Computed values

Within PBEsol, TaS [P-6m2] is found to have an average volume per atom of 15.0 Å^3/atom.

Within PBE, AcAu2 [#191] is found to have an average volume per atom of 26.7 Å^3/atom.

BiTe2 [P-3m1] was studied in r2SCAN, where its average volume per atom equals 33.9 Å^3/atom.

Measurements on Hg2PO3F (Ibam) find a volume of 17.48 Å³/atom (298 K, diffraction). Hg2PO3F [Cm] was studied in vdW-DF3-opt2, where its average volume per atom equals 17.9 Å^3/atom.

NaPdSb [F-43m] was studied in r2SCAN, where its average volume per atom equals 22.0 Å^3/atom.

CsScMo2O8 [#164] was studied in r2SCAN, where its average volume per atom equals 19.9 Å^3/atom.

Within r2SCAN+rVV10, KGe5As3P4 [#26] is found to have an average volume per atom of 27.4 Å^3/atom.

Hf6RuSb2 [#189] was studied in r2SCAN, where its average volume per atom equals 21.0 Å^3/atom.

Ga2AsSeCl [#31] was studied in rev-vdW-DF2, where its average volume per atom equals 25.3 Å^3/atom.

Within r2SCAN+rVV10, ordered Rb0.5Na1.5SO4 [#164] is found to have an average volume per atom of 13.2 Å^3/atom.

ScCo2Zn3 [P6/mmm] (no spin) was studied in r2SCAN, where its average volume per atom equals 14.0 Å^3/atom.

LaAu3Al2 [#191] was studied in r2SCAN, where its average volume per atom equals 20.1 Å^3/atom.

Within r2SCAN+rVV10, CsPd2Se3 [#166] is found to have an average volume per atom of 27.5 Å^3/atom.

Ra3Pd2PtHg3 [#189] was studied in r2SCAN, where its average volume per atom equals 28.5 Å^3/atom.

Experiment gives Pb2SiO4 (C2) a volume of 16.01 Å³/atom (diffraction). Within r2SCAN, Pb2SiO4 [R3] is found to have an average volume per atom of 18.8 Å^3/atom.

Experiment gives CuSbS2 (Pnma) a volume of 20.70 Å³/atom (diffraction). chalcostibite CuSbS2 [#62] was studied in r2SCAN+D4, where its average volume per atom equals 20.6 Å^3/atom.

Within r2SCAN+rVV10, KCl3 [#14] is found to have an average volume per atom of 27.7 Å^3/atom.

Within r2SCAN, Na2TlBO3 [#11] is found to have an average volume per atom of 13.5 Å^3/atom.

PbSnTa2S4 [#164] was studied in r2SCAN, where its average volume per atom equals 21.5 Å^3/atom.

LuYRh2 [#225] was studied in PBEsol, where its average volume per atom equals 18.7 Å^3/atom.

Within r2SCAN, YGe3 [#63] is found to have an average volume per atom of 20.7 Å^3/atom.

As measured, CsNbB2O6 (Pmn21) has a volume of 14.58 Å³/atom (diffraction). Within r2SCAN, CsNbB2O6 [#31] is found to have an average volume per atom of 14.8 Å^3/atom.

ZnAlPS [#160] was studied in r2SCAN, where its average volume per atom equals 20.1 Å^3/atom.

Within r2SCAN+rVV10, NaCuP [#194] is found to have an average volume per atom of 18.3 Å^3/atom.